Calculated properties

Ni₂CoSc₃ (space group P4/mmm) | r2SCAN | relative change in magnetic moment per unit volumetric strain, (dM/M)/(dV/V) 2.06 | bulk modulus (K) 110 GPa
VCaSb₃ (space group Pbcm) | r2SCAN+rVV10 | V spin moment magnitude (with SOC) 2.11 μB
SrMoO3 (space group P-1) | r2SCAN+U | number of 4d electrons per molybdenum atom in filled states 3.8 | mean energy of the filled molybdenum 4d states measured from the valence band edge -4.31 eV | number of 2p electrons per oxygen atom in filled states 5.1 | mean energy of the filled oxygen 2p states measured from the valence band edge -4.23 eV
Mn2Pd8Sn (space group C2/m) | r2SCAN | C46 -0.3 GPa
BaLi₄N₂ (space group I4₁/amd) | r2SCAN | energy offset between the first and second valence bands 0.00 eV
AgCu₃ (space group C2/m) | r2SCAN | resistivity–mean free path product along the worst axis 8.75 ×10⁻¹⁶ Ω m²
Zn₃Ag₄Mg (space group P4/mmm) | r2SCAN | mean Bader atomic volume of magnesium 5.8 Å³ | mean Bader atomic volume of silver 20.1 Å³ | mean Bader atomic volume of zinc 13.9 Å³
Au₅Eu (space group P6/mmm) | r2SCAN | net magnetic moment μ 1.18 μB/atom [measured: saturation moment per atom = 1.167 μB (single crystal, 2 K, saturation magnetisation)]
RuCs₂Br₆ (space group Fm-3m) | r2SCAN+rVV10 | number of 5p electrons per cesium atom in filled states 6.0 | mean energy of the filled cesium 5p states measured from the valence band edge -7.13 eV | number of 4d electrons per ruthenium atom in filled states 6.5 | mean energy of the filled ruthenium 4d states measured from the valence band edge -3.18 eV | number of 4p electrons per bromine atom in filled states 5.4 | mean energy of the filled bromine 4p states measured from the valence band edge -2.18 eV
Cu₂CaO₄ (space group Pbcm) | r2SCAN | energy offset between the first and second valence bands 0.00 eV
SnNbZr₂ (space group P4/mmm) | r2SCAN | ε″ (interband, 0.5 eV) 48 | ε″ (interband, 0.75 eV) 40 | ε″ (interband, 1 eV) 41 | ε″ (interband, 1.25 eV) 32 | ε″ (interband, 1.5 eV) 27 | ε″ (interband, 2 eV) 23
WCrSi2 (space group P4mm) | r2SCAN | nearest-neighbour bond length d(Cr–Si) 2.46 Å | nearest-neighbour bond length d(W–Si) 2.55 Å